Computed values

With PET-OMat-S+D3(BJ) (machine-learned potential), we obtain for CdO [R3m] a mean atomic volume of 16.7 Å3/atom. Experiment gives CdO (Fm-3m) a volume of 12.94 Å³/atom (diffraction).
Calculations on SnAlO3 [P-31m] with PET-MAD-S 1.6 (machine-learned potential) yield a mean atomic volume of 13.9 Å3/atom.
Calculations on SnHgCu2Se2STe [Cm] with PBEsol yield a mean atomic volume of 24.5 Å3/atom.
With PBEsol, we obtain for InCuPd2 [P4/mmm] a mean atomic volume of 15.0 Å3/atom.